Computed values

KF (Fm-3m) by SCAN => G (polycrystalline average) 18.2 GPa, tensile modulus (isotropic) 47.1 GPa, ν (polycrystalline) 0.290, stiffness matrix element C11 82.2 GPa, stiffness matrix element C12 14.8 GPa, stiffness matrix element C13 14.8 GPa [experiment: shear modulus 16.4 GPa, Young's modulus 41 GPa, Poisson's ratio 0.275 (isotropic average of measured elastic constants), C11 64.8 GPa (NaCl type, single crystal, 300 K, adiabatic), C12 15.2 GPa (single crystal, 300 K)]
vysotskite (PdS) (P42/m) by r²SCAN+rVV10 => heat of formation -0.47 eV per atom [experiment: formation enthalpy -75 kJ/mol]
γ-CuI (F-43m) by HSEsol => volume per atom 26.9 Å³/atom [experiment: volume 29.08 Å³/atom (diffraction)]
Pr2Te4O11 (C2/c) by GGA-PBE => heat of formation -1.79 eV per atom
AlB2-type LuB2 by HSEsol => lattice parameter a 3.220 Å, unit-cell edge length c 3.676 Å [experiment: a = 3.246, c = 3.704 Å (hexagonal)]
rock-salt MgO by HSE06+D3 => volume per atom 8.9 Å³/atom [experiment: volume 9.28 Å³/atom (77 K, diffraction)]
Pt2Er (Fd-3m) by revTPSS => volume per atom 18.0 Å³/atom [experiment: volume 18.11 Å³/atom (diffraction)]
VGdO4 (I41/amd) by PBE0 => volume per atom 13.7 Å³/atom [experiment: volume 13.86 Å³/atom (293 K, diffraction)]
rutile-type CrO2 by vdW-DF3-opt2 => heat of formation -2.11 eV per atom [experiment: formation enthalpy -582 kJ/mol (298 K)]
B2 IrY (Pm-3m) by vdW-DF3-opt2 => lattice parameter a 3.405 Å [experiment: a = 3.4 Å]
scheelite ZrGeO4 by vdW-DF-cx => volume per atom 10.5 Å³/atom [experiment: volume 10.41 Å³/atom (diffraction)]
CdSmCsSe3 (Cmcm), geometry: r2SCAN-rVV10 by G0W0 and the Wannier-Mott model, for the lowest exciton, which may be dark or indirect (remark: with the binding by the Wannier–Mott model; 4f levels left out) => calculated optical band gap 3.52 eV [experiment: band gap 2.45 eV (single crystal, (001) face)]
rhombohedral Bi2Te3 by r²SCAN+D3 => volume per atom 35.0 Å³/atom [experiment: volume 33.95 Å³/atom (diffraction)]
FeNdO3 (Pnma) by GGA-PBEsol => heat of formation -2.42 eV per atom [experiment: formation enthalpy -1358 kJ/mol, or -2.814 eV/atom (298.15 K, solid-state electrochemical cells and DSC)]
rock-salt LiCl (Fm-3m) by MS2 => G (polycrystalline average) 24.4 GPa, tensile modulus (isotropic) 60.1 GPa, ν (polycrystalline) 0.232, stiffness matrix element C11 63.2 GPa, stiffness matrix element C12 24.5 GPa, stiffness matrix element C13 24.5 GPa [experiment: shear modulus 19.3 GPa, Young's modulus 47.97 GPa (NaCl structure, polycrystal, 298 K, Voigt-Reuss-Hill average of single-crystal constants, from single-crystal elastic constants), Poisson's ratio 0.217 (rock salt, 300 K, Hill average of measured single-crystal constants, ultrasonic pulse), C11 49.27 GPa (single crystal, 295 K), C12 23.8 GPa]
ZrCl4 (P2/c) by r²SCANh => heat of formation -2.12 eV per atom [experiment: formation enthalpy -230 kcal/mol (298 K)]